When Ta2Sn2S6TeSe (Cm) is calculated with PET-OMAD-S (machine-learned potential) (remark: without LO-TO splitting), the ω_max(Γ) is 332 cm⁻¹. When CsPbSb (P63mc) is calculated with vdW-DF-C09 (remark: without LO-TO splitting), the ω_max(Γ) is 144 cm⁻¹. We ran PET-OMat-S (machine-learned potential) on manganese distannide (MnSn2) (I4/mmm) (remark: not the ground state) and found that its atomic volume is 22.4 Å3/atom. When MnSn2 (I4/mcm) is measured, the volume is 19.94 Å³/atom (157 K, diffraction). When TiSi2O6 (C2) (uniaxial strain ε = +1.2% along [010]) is calculated with r2SCAN meta-GGA (remark: doubtful), the electron band mass is 5.91 m_e. We ran HSE06 hybrid DFT on BaGaSiF (P4/nmm) (remark: doubtful: it includes the strain energy of another functional's geometry) and found that its formation energy per atom is -1.68 eV/atom. We ran r2SCAN0 on Ba3SrW2O6F8 (P1) and found that its theoretical direct gap Eg,dir is 6.309 eV. We ran GGA-PBEsol on Au7Ni (I4/mmm) (remark: without LO-TO splitting) and found that its ω_max(Γ) is 170 cm⁻¹. We ran GAM on CuS2O7 (P-1) (remark: doubtful: the gap is so narrow that the bands may be inverted) and found that its electron band mass is 2.44 m_e.